According to GGA-PBEsol, Mo7Ir3 (No. 156) has a mean density of states in a window of roughly ±0.2 eV centred on EF of 0.908 states/eV per atom. At the GGA-PBE level, Ta2VC3 (No. 71) shows a cell volume per atom of 10.6 A^3/atom. According to DFT-LDA, hexagonal BN (+1.2% uniaxial strain along [1-100]) has an energy difference ΔE with respect to the unstrained lattice of 3.263 meV per atom and a longitudinal stress in uniaxial tension (+) or compression (−) of 10.23 GPa. According to GGA-PBE, PbLaScO4 (I4mm) has a theoretical minimum direct band gap of 2.122 eV. At the GGA-PBE level, PtNiSi2 (No. 4) (+3% biaxial strain in the (001) plane) (remark: doubtful) shows an energy difference ΔE with respect to the unstrained lattice of 11.38 meV per atom. According to GGA-PBEsol, Mn2TeSe (No. 187) (at 3 GPa) has a lattice constant a of 4.264 Å, a unit-cell edge length c of 18.21 Å, a crystal density of 5.499 g/cc, an avg. NN distance rNN of 2.505 Å and an average first-shell bond length around the Mn site of 2.514 Å. According to GGA-PBEsol, hexagonal diamond Si (No. 194) has a cell volume per atom of 20.1 A^3/atom. Measurements on Si (Fd-3m) find a volume of 20.02 Å³/atom (diffraction). At the GGA-PBE level, Ag6InBi (Pmm2) shows a lattice constant a of 4.888 Å, a lattice parameter b of 6.201 Å, a unit-cell edge length c of 5.291 Å, a crystal density of 10.05 g/cc and an avg. NN distance rNN of 2.974 Å. At the GGA-PBE level, AuAgGa6 (No. 166) shows a mean density of states in a window of roughly ±0.2 eV centred on EF of 0.356 states/eV per atom. According to r²SCAN, Li2ThN2 (No. 147) has a theoretical energy gap of 2.59 eV. At the PET-OMat-S+D3(BJ) (machine-learned potential) level, Al3B3As4P2 (No. 38) shows a cell volume per atom of 19.9 A^3/atom. At the GGA-PBE level, Ba2LaTaO6 (No. 148) (-1.5% uniaxial strain along [0001]) shows a mean strain normal to the load axis of 0.422 %.